With DFT-r2SCAN, we obtain for Mn3Fe3Ga2 (space group C2/m) (+2.4% biaxial strain in the (010) plane) a net magnetization of 1.60 Bohr magnetons per atom.
Calculations on Fe4InAlB4 (space group Cmmm) with DFT-r2SCAN (remark: not the ground state) yield a net magnetization of 0.60 Bohr magnetons per atom.
Calculations on tetragonal MnW₂B₂ (space group #127) with DFT-PBEsol yield a net magnetization of 0.39 Bohr magnetons per atom.
With DFT-PBEsol, we obtain for cubic SnMn₃C (space group #221) ((111) biaxial strain, ε = -2.4%) a net magnetization of 0.58 Bohr magnetons per atom. Experiment gives unstrained SnMn3C (cubic antiperovskite, Pm-3m) a saturation moment per atom of 0.234 μB (powder, 5 K, SQUID magnetization).
With DFT-PBEsol, we obtain for Mn3BN3 (space group P4/mmm) (on the lattice of Zn3BN3) a net magnetization of 1.63 Bohr magnetons per atom.
With HSEsol, we obtain for trigonal CrLiS₂ (space group #164) (remark: not the ground state) a net magnetization of 0.75 Bohr magnetons per atom.
With DFT (LDA), we obtain for orthorhombic VWSe₄ (space group #65) a net magnetization of 0.06 Bohr magnetons per atom.
With AM05, we obtain for FeF2 (space group P42/mnm) (remark: not the ground state) a net magnetization of 1.33 Bohr magnetons per atom. As measured, FeF2 (amorphous) has a saturation moment per atom of 1.3 μB (film, approximate; saturated at high field, below 21 K, magnetization).
Calculations on Ti5Cr2Cu21 (space group P-3m1) with DFT-PBE yield a net magnetization of 0.29 Bohr magnetons per atom.
With WC, we obtain for orthorhombic Fe₃Mn (space group #65) a net magnetization of 1.85 Bohr magnetons per atom.
Calculations on rhombohedral SnCu₂SiO₆ (space group #146) with DFT-PBEsol yield a net magnetization of 0.20 Bohr magnetons per atom.
With PBEsol+U, we obtain for rhombohedral NiCrLa₂O₆ (space group #148) a net magnetization of 0.40 Bohr magnetons per atom.
Calculations on L12 Fe3Ni (space group Pm-3m) (on the lattice of Fe3Pt) with DFT (LDA) (remark: doubtful: the cells may be in different spin or electronic states, so their differences needn't come from the stated change) yield a net magnetization of 1.43 Bohr magnetons per atom.
Calculations on cubic ZnCr₂O₄ (zinc chromite) (space group #227) with optB86b-vdW+U (remark: not the ground state) yield a net magnetization of 0.86 Bohr magnetons per atom.
With DFT-PBE, we obtain for rhombohedral Os₂LiK₂O₆ (space group #148) a net magnetization of 0.09 Bohr magnetons per atom.
Calculations on Co (space group Fm-3m) with DFT (LDA) yield a net magnetization of 1.55 Bohr magnetons per atom. As measured, Co (Fm-3m) has a saturation moment per atom of 1.7 μB (close-packed cubic).
With DFT-PBEsol, we obtain for rhombohedral NiCoO₃ (space group #148) ((0001) biaxial strain, ε = -3%) a net magnetization of 0.20 Bohr magnetons per atom.
Calculations on Bi2TiAlO6 (space group Amm2) with DFT-PBE yield a net magnetization of 0.05 Bohr magnetons per atom.
With LAK, we obtain for hexagonal SnMn₃ (space group #194) a net magnetization of 2.32 Bohr magnetons per atom.
With DFT (LDA), we obtain for FeCoNi (space group Imm2) a net magnetization of 1.59 Bohr magnetons per atom. In experiments on Fe0.3333Co0.3333Ni0.3333 (alloy, Fm-3m), the saturation moment per atom is 1.7 μB (5 K, SQUID magnetometry).
With DFT-PBEsol, we obtain for hexagonal PbHgMn₄ (space group #187) ((101̄0) biaxial strain, ε = +1.2%) a net magnetization of 0.03 Bohr magnetons per atom.
Calculations on CrRuCl6 (space group R3) with DFT-PBE yield a net magnetization of 0.25 Bohr magnetons per atom.
With PBE+D3(BJ), we obtain for trigonal V₂SSe₂ (space group #164) (under 2 GPa pressure) (remark: doubtful: the run may have ended in a false, metastable or unconverged electronic or spin state) a net magnetization of 0.77 Bohr magnetons per atom.
Calculations on rhombohedral GaTiLa₂O₆ (space group #148) with DFT-PBE yield a net magnetization of 0.10 Bohr magnetons per atom.